First-principles data

Within PBEsol, In$_{3}$AlSbP$_{2}$As (Ima2) (+2% equibiaxial strain in (001)) is found to have a volume of 27 Å³ per atom. Within PET-OMAD-S+D3(BJ) (machine-learned potential), GaS (gallium monosulfide) (R-3m) (-1.2% strain applied along the [11-20] axis) is found to have a volume of 20 Å³ per atom. Measurements on unstrained GaS (P63/mmc) find a volume of 21.57 Å³/atom (diffraction). Within PBEsol, InMn$_{2}$Rh$_{3}$ (P4/mmm) (+0.8% strain applied along the [001] axis) is found to have a volume of 14 Å³ per atom. Within MACE-MPA-0 (machine-learned potential), Ga2B5N6P (R3m) (+1% biaxial strain in the (0001) plane) is found to have a volume of 8 Å³ per atom. Within r2SCAN, AlGa (R-3m) is found to have a volume of 17 Å³ per atom. Within r2SCAN+SOC, In2PSb (P-4m2) (at 1.5 GPa) is found to have a volume of 24 Å³ per atom. Y$_{3}$ScO$_{6}$ (R3) was studied in CHGNet 0.3.0 (machine-learned potential), where its volume equals 14 Å³ per atom. Within r2SCAN0, MgBeCd$_{2}$Te$_{4}$ (P3m1) is found to have a volume of 31 Å³ per atom. CdGa4Sb4S (R3m) (+0.8% uniaxial strain along [11-20]) was studied in PBEsol, where its volume equals 28 Å³ per atom. Within EAM (force field), Co$_{2}$Pt$_{4}$AuCu (P4mm) is found to have a volume of 14 Å³ per atom. Ta$_{5}$W$_{3}$ (P4/mmm) was studied in r2SCAN, where its volume equals 17 Å³ per atom. Within PBEsol, CaInSb (P6$_{3}$/mmc) (pressure: 2 GPa) is found to have a volume of 26 Å³ per atom. SrY$_{2}$S$_{3}$ (P-3m1) (relaxed from P-3m1 polymorph 1) was studied in r2SCAN-L, where its volume equals 23 Å³ per atom. wurtzite indium(III) arsenide (+0.8% equibiaxial strain in (10-10)) was studied in MACE-MPA-0 (machine-learned potential), where its volume equals 30 Å³ per atom. In the lab, unstrained InAs (F-43m) shows a volume of 27.79 Å³/atom (diffraction). C$_{4}$H$_{2}$N$_{4}$S$_{4}$ (C2/c) was studied in rVV10, where its volume equals 14 Å³ per atom. Experiment gives it a volume of 15.05 Å³/atom (291 K, diffraction). Within CHGNet 0.3.0 (machine-learned potential), Pt$_{8}$Cu$_{3}$AgGa$_{4}$ (Immm) is found to have a volume of 15 Å³ per atom.